Computed values

Within r²SCAN, Ru5Hf3B2 [P4/mbm, tetragonal] is found to have a volume of 13.9 Å³/atom.
InAgRhMg [F-43m, cubic] was studied in r²SCAN, where its volume equals 17.0 Å³/atom.
Within r²SCAN, Cu4Y3Si4 [Immm, orthorhombic] is found to have a volume of 17.3 Å³/atom.
Within r²SCAN, Fe3Mn [I4/mmm, tetragonal] is found to have a volume of 12.3 Å³/atom.
Within r²SCAN, RhNdGe [Pnma, orthorhombic] is found to have a volume of 19.9 Å³/atom.
AsHSe2 [P-1, triclinic] was studied in r2SCAN+rVV10, where its volume equals 22.1 Å³/atom.
Rb6ICl5 [C2/m] was studied in r2SCAN+rVV10, where its volume equals 37.3 Å³/atom.
Within r²SCAN, Co19Y5 [R-3m, rhombohedral] is found to have a volume of 14.2 Å³/atom.
Within r2SCAN+rVV10, C9H6Cd2Cl3N7 [P2_1, monoclinic] is found to have a volume of 13.0 Å³/atom.
Within r²SCAN, PtV11 [Immm, orthorhombic] is found to have a volume of 13.3 Å³/atom.
Within r²SCAN, Cu3GeF8 [C222, orthorhombic] is found to have a volume of 13.5 Å³/atom.
Within r²SCAN, Zn5ZrSc4 [P4/mmm, tetragonal] is found to have a volume of 18.4 Å³/atom.
Within r²SCAN, MgSr2SbO6 [Fm-3m, cubic] is found to have a volume of 12.8 Å³/atom.
Within r2SCAN+rVV10, IrNi2Se6 [C2/m, monoclinic] is found to have a volume of 18.7 Å³/atom.
Within r2SCAN+U, MnCoMgF6 [P-31c, trigonal] is found to have a volume of 11.8 Å³/atom.
Fe2B [Fddd] was studied in r²SCAN, where its volume equals 9.2 Å³/atom. In experiments on Fe2B (I4/mcm), the volume is 9.24 Å³/atom (diffraction).